Computed values

At the hybrid DFT (HSE06) level, HfSn₃S₅Se₃ (#160) shows a calculated density of 5.175 g/cm^3, an average nearest-neighbor distance of 2.585 Å, an a of 7.491 Å, a lattice constant c of 18.46 Å and a mean distance between the hafnium site and the 6 closest atoms of 2.634 Å. At the DFT (r2SCAN) level, Ba₄SbTe₂I (#139) shows a lowest optical-branch frequency at the BZ center (negative for an imaginary mode) of 40.29 cm⁻¹. At the HSE06+D3(BJ) level, V₂S (#129) shows an atomic volume of 13 Å^3/atom. At the DFT (r2SCAN) level, monoclinic Cu₂SiS₃ (+1.8% shear deformation between [010] and [100]) shows a lowest optical-branch frequency at the BZ center (negative for an imaginary mode) of 69.99 cm⁻¹. At the r2SCAN+rVV10+SOC level, GeAs₂Te₄ (#166) (under biaxial strain of -1.2% in the (0001) plane) shows a calculated VBM–CBM gap of 0.2 eV. According to TM, CaMgVI₆ (#149) (under biaxial strain of +1% in the (0001) plane) has a maximum local spin moment of 2.594 μB. At the DFT (PBEsol) level, VZn₃ (#221) shows a density of states within about 0.2 eV of the Fermi energy of 0.477 states/eV per atom, a Fermi-surface average of vF of 3.730 10⁵ m/s, a Voigt–Reuss–Hill shear modulus of 75.20 GPa, a Young's modulus E in the Hill approximation of 190.2 GPa, a second-order elastic constant C11 of 201.3 GPa and a second-order elastic constant C12 of 101.4 GPa. At the vdW-DF2 level, Sn2Ge4SiC (Fmm2) (+2.4% uniaxial strain along [001], other dimensions held) shows a density of states within about 0.2 eV of the Fermi energy of 0.126 states/eV per atom, a strain energy Es of 3.450 meV atom⁻¹ and a uniaxial stress (tension positive) of 1.893 GPa. According to DFT (LDA), CsRbK₂ZnSb₂ (#160) has an E_form of -0.4 eV atom⁻¹. At the optB88-vdW level, antiperovskite Sc3InN (Pm-3m) (-2.4% uniaxial strain along [110]) shows an atomic volume of 17 Å^3/atom. Measurements on unstrained Sc3InN (Pm-3m) find a volume of 17.60 Å³/atom (diffraction). According to HISS, Sr₂CN₂F₂ (#164) (uniaxially strained by -1% along [11̄00]) has an atomic volume of 17 Å^3/atom. According to rVV10, ZrSe2I2 (C2/m) (-1% biaxial strain in the (001) plane) (remark: without LO-TO splitting) has a highest optical phonon frequency at Γ of 293 cm⁻¹.